Calculated properties

| Compound | Space group | Method | Mean atomic volume [Å³/atom] | experiment |
|---|---|---|---|---|
| CsCl-type caesium bromide | - | optB88-vdW | 39.2 | - |
| LiYF4 | I41/a | BEEF-vdW | 12.6 | volume 11.93 Å³/atom (diffraction) |
| scheelite zirconium orthogermanate | - | SCAN | 10.5 | volume 10.41 Å³/atom (diffraction) |
| GdRu2 | P63/mmc | PBE0 | 18.0 | - |
| Yb$_2$CdS$_4$ thiospinel | - | OFR2 | 24.0 | volume 24.24 Å³/atom (diffraction) |
| Y5Sn3 | P63/mcm | HSE06 | 28.5 | volume 28.03 Å³/atom (diffraction) |
| CsTmCdTe$_3$ | No. 63 | PBE+D3 | 35.8 | volume 36.54 Å³/atom (293 K, diffraction) |
| calcium dihydroxide | No. 164 | vdW-DF-cx | 10.6 | volume 11.04 Å³/atom (diffraction) |
| Ba$_3$Ta$_2$Se$_9$ | No. 14 | r2SCAN | 29.4 | volume 28.37 Å³/atom (273 K, diffraction) |
| Be$_4$Si$_2$O$_7$(OH)$_2$ | No. 36 | rVV10 | 9.1 | volume 8.94 Å³/atom (diffraction) |
| lithium azide | No. 12 | PBE | 11.4 | - |
| CeCo3B2 | No. 191 | B3LYP | 11.7 | volume 11.23 Å³/atom (diffraction) |
| BiCu3S3 | P212121 | B3LYP | 21.9 | volume 19.26 Å³/atom (diffraction) |
| Sr$_2$(VO)$_3$(SeO$_3$)$_5$ | No. 62 | r2SCAN | 14.5 | volume 14.57 Å³/atom (293 K, diffraction) |
| BaNd2CuO5 | P4/mbm | B3LYP | 15.1 | volume 14.52 Å³/atom (diffraction) |
| hcp cobalt metal | No. 194 | AM05 | 10.3 | volume 11.07 Å³/atom (diffraction) |
| monoclinic Fe$_4$Al$_{13}$ | - | rev-vdW-DF2 | 14.2 | - |
| NaCl-type ytterbium(III) phosphide | - | B3LYP | 22.5 | volume 21.39 Å³/atom (diffraction) |
| Heusler Ni$_2$NbGa | No. 225 | r2SCAN | 13.1 | - |
| ScCu$_2$ | No. 139 | PBE | 15.3 | - |
| PdCrO2 | R-3m | vdW-DF2 | 12.2 | - |
| rock salt lead monoselenide | - | PBE | 30.0 | volume 28.67 Å³/atom (298 K, diffraction) |
| B2 YAu | - | r²SCAN+rVV10 | 22.7 | volume 22.54 Å³/atom (diffraction) |
| Ba$_2$YGaTe$_5$ | No. 36 | r²SCANh | 36.2 | volume 34.73 Å³/atom (153 K, diffraction) |